According to DFT-PBEsol, GdNiO3 (Pm-3m) (at 3 GPa) has a volume of 10.1 Å³ per atom.

At the DFT-PBE level, InV4C3 (#194) (+3% biaxial strain in the (0001) plane) shows a volume of 11.6 Å³ per atom.

According to DFT-PBEsol, ZnCa2O3 (#71) (+3.6% biaxial strain in the (001) plane) has a volume of 13.0 Å³ per atom.

At the DFT-PBE level, Ag2Sc (#139) shows a volume of 19.0 Å³ per atom.

At the DFT-PBEsol level, TiHfPb2O6 (#38) shows a volume of 13.3 Å³ per atom.

At the rev-vdW-DF2 level, Cu2SrSb2 (#129) (+1% biaxial strain in the (001) plane) shows a volume of 23.6 Å³ per atom.

According to DFT-PBE, B2 ZnNi has a volume of 12.1 Å³ per atom. Measurements on it find a volume of 12.30 Å³/atom (diffraction).

According to DFT (LDA), MoWO2S2 (#187) (at 2 GPa) has a volume of 13.5 Å³ per atom.

At the DFT-PBEsol level, ZrHf2CN (#160) (-0.5% biaxial strain in the (0001) plane) shows a volume of 14.3 Å³ per atom.

At the DFT-PBEsol level, L12 Pt3Zn (Pm-3m) shows a volume of 14.5 Å³ per atom. Experimentally, it has a volume of 14.75 Å³/atom (diffraction).

At the WC level, ZnMgSSe (#156) shows a volume of 22.4 Å³ per atom.

According to DFT-PBEsol, NbTaP2 (#25) has a volume of 15.6 Å³ per atom.